Calculated properties

CsRb3H4Se4 (space group P1) / HSE06 / mean atomic volume: 31.5 Å^3/atom
NiPdSi2 (space group Pmc2_1, #26) / rev-vdW-DF2 / mean atomic volume: 13.5 Å^3/atom
AuCuHfTi (space group P4mm, #99) / r²SCAN / mean atomic volume: 16.7 Å^3/atom
FNa3O4 (space group I4/mmm, #139) / HSE06 / mean atomic volume: 12.1 Å^3/atom
Cu2TeBr6 (space group R-3), -2.4% uniaxial strain along [1-100] / optPBE-vdW / mean atomic volume: 29.7 Å^3/atom
Rb2Li2ThO4 (space group C2/m) / MACE-MPA-0 (machine-learned potential) / mean atomic volume: 16.7 Å^3/atom
InAl2Sb3 (space group Pmn21) / PET-OMAD-S (machine-learned potential) / mean atomic volume: 30.8 Å^3/atom
AsBSi2 (space group I-42d, #122) / LDA / mean atomic volume: 15.8 Å^3/atom
AlSe (space group R-3m) / HSE06+D3 / mean atomic volume: 25.5 Å^3/atom
Cu3Au-type Pt3Sn, under biaxial strain of +1% in the (111) plane / vdW-DF-C09 / mean atomic volume: 16.5 Å^3/atom [experimental value: unstrained Pt3Sn (Pm-3m): volume 16.00 Å³/atom (diffraction)]
hexagonal Ni3Sn, under biaxial strain of +1.6% in the (0001) plane / LDA / mean atomic volume: 12.3 Å^3/atom [experimental value: unstrained Ni3Sn (P63/mmc): volume 12.89 Å³/atom (diffraction)]
GaHfInMgO6 (space group R3, #146) / r²SCAN / mean atomic volume: 11.3 Å^3/atom
AgTa (space group P4/mmm, #123) / HSE06 / mean atomic volume: 17.4 Å^3/atom
C3Nb3Ta2Ti (space group R3, #146) / vdW-DF3-opt1 / mean atomic volume: 13.6 Å^3/atom
CaGaPt (space group P6_3/mmc, #194) / MS2 / mean atomic volume: 20.9 Å^3/atom [experimental value: CaGaPt (Pnma): volume 20.14 Å³/atom (diffraction)]
B20 PtAl (space group P213), +3.6% uniaxial strain along [111] / MACE-MPA-0 (machine-learned potential) / mean atomic volume: 14.9 Å^3/atom
Cd4SeTe4Zn (space group I-4m2, #119) / HSE06 / mean atomic volume: 32.7 Å^3/atom
CdO3Si (space group R-3, #148) / SevenNet-0 (machine-learned potential) / mean atomic volume: 10.7 Å^3/atom [experimental value: CdO3Si (P21/c): volume 12.62 Å³/atom (293 K, diffraction)]
AlCu2Ta (space group Cmmm, #65) / PBEsol / mean atomic volume: 13.6 Å^3/atom
Ti2AlN (space group P63/mmc), -1% uniaxial strain along [1-100] / MACE-MPA-0 (machine-learned potential) / mean atomic volume: 13.1 Å^3/atom
MgAgSe2O6 (space group C2/m) / SevenNet-l3i5 (machine-learned potential) / mean atomic volume: 15.8 Å^3/atom
As2Cd2PSbSi2 (space group C2, #5), +2% uniaxial strain parallel to [010] / r²SCAN+D4+SOC / mean atomic volume: 24.5 Å^3/atom
MgCdS2 (space group R-3m) / r²SCAN / mean atomic volume: 24.2 Å^3/atom
CrHfMo3Zr (space group R3m, #160) / PBEsol / mean atomic volume: 16.9 Å^3/atom